Crystal, Symmetry, Case, Theory, Remark, Result, expt.
Ag5BrI4, I4/mmm, -, DFT (PBEsol), -, single-crystal elastic constant C13 33.87 GPa; single-crystal elastic constant C33 77.20 GPa; single-crystal elastic constant C44 9.84 GPa; Poisson's ratio ν_H in the Hill approximation 0.371; longitudinal sound velocity v_l (polycrystalline) 3.018 km/s; aggregate shear-wave velocity V_S 1.366 km/s, -
beta-tin, I4_1/amd, (100) plane strained biaxially by +1.6%, hybrid DFT (HSE06), -, V/N 27.6 Å³/atom, "unstrained Sn (I41/amd): volume 27.06 Å³/atom (298 K, diffraction)"
Mg5Co, P4/mmm, -, MS-B86bl, -, heat of formation 0.10 eV per atom, -
ordered Rb0.5K0.5Sr0.75Ca0.25Bi, Fmm2, in the Rb2K2Sr3CaSb4 lattice, DFT (PBEsol), doubtful, "relative permittivity ε_r (electronic contribution, averaged over directions) 7.096; orientationally averaged refractive index in the long-wavelength limit 2.664", -